Calculated properties

Compound & Space group & Case & lab value & Functional & Remark & Result \\
\hline
NaNCO & R3m & - & - & GLLB-SC & - & hole eff. mass (directional harmonic avg.) 2.275 m0 \\
CSi$_{2}$ & P3m1 & - & - & PBEsol & - & mean atomic volume 12.7 Å^3/atom \\
TiMo & Pm-3m & - & - & PBEsol+SOC & - & mean atomic volume 15.3 Å^3/atom \\
rock-salt ZrN & Fm-3m & at 10 GPa & ZrN (Fm-3m) at ambient pressure: bulk modulus = 248 GPa & PBEsol & - & bulk modulus 313 GPa \\
cubic CdTe & F-43m & - & band gap = 1.5 eV (single crystal, 300 K, photoacoustic absorption edge) & PBEsol & - & calculated bandgap 0.68 eV \\
MgZn$_{2}$Se$_{3}$ & I-4m2 & - & - & PBEsol & - & D$_{calc}$ 4.589 g/cm3; mean NN distance 2.470 Å; unit-cell edge length a 4.048 Å; c-axis lattice parameter 17.31 Å; average distance from the Se site to its 4 nearest neighbors 2.486 Å \\
SrCl$_{2}$ & Pnnm & - & SrCl2 (Fm-3m): volume = 28.23 Å³/atom (diffraction) & PBEsol & doubtful & mean atomic volume 32.5 Å^3/atom \\
CaRu2As2 & I4/mmm & - & - & PBEsol & - & unit-cell edge length a 4.165 Å; c-axis lattice parameter 10.21 Å; D$_{calc}$ 7.348 g/cm3; mean NN distance 2.574 Å \\